a search for other structures (r²SCAN, from learned potentials' guesses) run on Lu2O7Sn4 (space group P21, #4) finished: ΔE from this crystal to the lowest-energy alternative found by structure search = -6 meV per atom
fully quasi-harmonic phonons in HSE06 (with r²SCAN's k-mesh correction) run on BeO8Si2Zn3 (space group R3, #146) finished: HSE06 fully quasi-harmonic mean linear CTE at 300 K = 2.3 10⁻⁶/K
r²SCAN+rVV10 run on Rb2Te5 (space group P212121, #19) finished: enthalpy of formation = -0.61 eV/atom
r²SCAN+rVV10 with the gap of HSE06, with independent particles run on Hf3O30Pb10Sn7 (space group R3, #146) finished: Im(ñ) of the film at 193 nm = 1.19, n_film(193 nm) = 2.21
r2SCAN run on Al2N4SiZn (space group P21, #4) finished: largest eigenvalue of κ_lat (r2SCAN, phonon BTE, T = 300 K) = 64.67 W/m·K
HSE06 run on NbRbS2 (space group P-6m2, #187) finished: calculated lowest direct bandgap = 1.46 eV
r2SCAN run on H2SSc2 (space group P63/mmc, #194) finished: net magnetization = 0.00 μ_B/atom
r²SCAN+rVV10 run on CsIn2Sb2(0 0 1) slab (space group I4/mmm, #139) finished: surface energy per unit area = 0.25 J m-2
r2SCAN run on O3Si2(01-15) slab (space group R-3c, #167) finished: surface energy per unit area = 1.36 J m-2
r2SCAN run on BaRu2Si2 (space group Fddd, #70) finished: shear modulus = 49 GPa, elastic modulus = 129 GPa
AMSET without the carriers' screening of phonons (r²SCAN's bands fitted to HSE06's, with spin-orbit coupling) run on In2Ni2O7 (space group Fd-3m, #227), temperature: 900, bands: hse06, carriers: electrons, doping: 19 finished: Seebeck coefficient calculated with AMSET at 900 K and an electron concentration of 10¹⁹ cm⁻³ = -689 uV/K, maximum n-type power factor at 900 K (AMSET) = 14.2 μW/(cm K²), maximum n-type power factor along the best axis at 900 K (AMSET) = 14.2 μW/(cm K²), n-type power factor anisotropy at 900 K (AMSET, best-axis peak over worst-axis value at the same doping) = 1.0, peak n-type ZT at 900 K with an assumed lattice thermal conductivity = 0.99
r²SCAN+U run on MgNiO7P2 (space group P21, #4) finished: maximum local magnetic moment = 1.73 Bohr magnetons, net magnetization = 0.00 T, energy of the lowest non-ferromagnetic order relative to the ferromagnetic state = -3 meV per magnetic atom
r2SCAN run on HfN5Tm4 (space group I4/m, #87) finished: room-temperature resistivity = 17.0 μΩ-cm
r2SCAN run on Cd2CuS2Sb2Se4Tl (space group I-42m, #121) finished: calculated band gap Eg = 1.10 eV
r2SCAN run on MoVW(21-30) slab (space group P3m1, #156) finished: surface energy per unit area = 3.37 J m-2
the Bethe-Salpeter equation for an X-ray absorption spectrum (on r²SCAN's bands) run on NbNOF6 (space group I213) finished: X-ray absorption cross section at the first maximum of the oxygen K edge from the Bethe–Salpeter equation = 10.29 Mb
HSE06 run on CaN2O4SrTa2 (space group P21, #4) finished: calculated band gap Eg = 2.89 eV [observed: CaN2O4SrTa2 (alloy, I4/mcm): band gap = 2.35 eV (diffuse reflectance)]
r2SCAN run on Al2CN2W (space group R3m, #160) finished: shear modulus = 126 GPa, elastic modulus = 323 GPa
r2SCAN run on Au4Pd2Sr (space group I4/mmm, #139) finished: enthalpy of formation = -0.46 eV/atom
r2SCAN run on FeGaMn2(0 0 1) slab (space group Imm2, #44) finished: surface energy per unit area = 1.79 J m-2
r²SCAN+rVV10 run on Rb2CN2 (space group Immm) finished: enthalpy of formation = -0.57 eV/atom
r2SCAN run on Al6HgO14Sr4 (space group P42/mnm, #136) finished: incompressibility = 77 GPa
r2SCAN run on Ga3AsS3 (space group R3m), (01-12) surface (remark: may be polar) finished: surface energy per unit area = 0.64 J m-2
r2SCAN run on MgAl2SiN4 (space group Pmn21), temperature: 300 finished: largest eigenvalue of κ_lat (r2SCAN, phonon BTE, T = 300 K) = 105.92 W/m·K, lattice contribution to the thermal conductivity at 300 K (directional average, single isotope per element, r2SCAN + BTE) = 106.34 W/m·K, relative weight of four-phonon processes in the scattering of heat-conducting phonons at 300 K (r2SCAN Boltzmann transport) = 2.0 %, Λ50 at 300 K (phonon BTE, r2SCAN) = 264.3 nm, r2SCAN phonon thermal conductivity in the a direction at 300 K from Boltzmann transport theory = 101.34 W/m·K, lattice thermal cond. κ_latt ∥ b (T = 300 K, r2SCAN, Boltzmann eq.) = 98.38 W/m·K